Computed values

(01-13) CS2O3F2 surface (P3_121, no. 152); r²SCAN+D4; ionisation energy 6.67 eV
Ir19Ca5P12 (P-62m, no. 189); r2SCAN; volume per atom 15.1 Å3/atom [experimental value: volume 15.05 Å³/atom (diffraction)]
ZnBa (Pm-3m, no. 221); r2SCAN; density 4.96 g/cm^3; decomposition energy (negative if stable) 31 meV atom⁻¹; cohesive energy 1.91 eV atom⁻¹; total density of states (TDOS) at EF 0.72 per eV per atom
MgY4S7 (Cm, no. 8); HSE06; calculated band gap 1.80 eV